First-principles data

LiNb3O8 (lithium niobium oxide) [P21/c], start: r²SCAN
functional: G0W0 from r2SCAN
smallest direct quasiparticle gap from G0W0 on top of r2SCAN: 4.87 eV
direct QP gap minus fundamental QP gap (G_0W_0 from r2SCAN): 0.04 eV
expt.: band gap = 3.89 eV (powder, optical absorption edge)

SbSiTe3 [R-3]
functional: HSE06+D3
magnetic moment: 0.00 μB/atom

Be2PbSnP4 (beryllium lead tin phosphide) [I-4], (100) slab
functional: r2SCAN
surface energy σ: 0.83 J/m²

Zr2N (zirconium nitride) [P42/mnm], (110) slab
functional: the study of adsorption in HSE06 (starting from r2SCAN's structures)
hybrid-DFT (HSE06) adsorption energy for *H: -1.25 eV
hybrid-DFT (HSE06) adsorption energy for *Cl: -3.35 eV
HSE06 adsorption energy of H relative to that of Cl: 2.11 eV

garnet Li3Nd3O12W2
functional: HSE06
remark: 4f levels left out
calculated smallest direct gap: 4.82 eV

K2ZnSnTe4 (potassium zinc tin telluride) [I-42m]
functional: r2SCAN+rVV10
enthalpy of formation: -0.77 eV/atom

Cu-Zn-Ga compound Cu4Zn3Ga2 [R-3m]
functional: r2SCAN
G: 36 GPa
Young's modulus of elasticity: 96 GPa

KNaGa2O4 (potassium sodium gallium oxide) [I-4]
functional: HSE06
calculated band-gap energy: 4.58 eV

Sr2OCl2 [Ibam]
functional: r2SCAN+rVV10
enthalpy of formation: -2.97 eV/atom

In5Bi2Te (indium bismuth telluride) [Cm], (001) slab
functional: RPBE
surface energy σ: 0.14 J/m²

HfZr2N4 (hafnium zirconium nitride) [Pnma]
functional: HSE06
calculated smallest direct gap: 0.57 eV
calculated energy gap including spin-orbit interaction: 0.57 eV

Na3Au2Sn [Fd-3m]
functional: r2SCAN
enthalpy of formation: -0.28 eV/atom

AsLi2RbSe4 [I-42m]
functional: r2SCAN
high-frequency dielectric constant ε∞ (r2SCAN): 4.84

La4Bi3Te (lanthanum bismuth telluride) [R-3m], (01-18) slab
functional: r2SCAN+rVV10
surface energy σ: 0.63 J/m²

CuC2N3H2 [P-1]
functional: r2SCAN+rVV10
theoretical density: 2.73 g/cm^3
decomposition energy (negative if stable): 212 meV/atom
atomization energy per atom: 4.76 eV/atom

Cd2ZnO3 [Imm2], (100) surface
functional: r2SCAN
ionization potential: 5.75 eV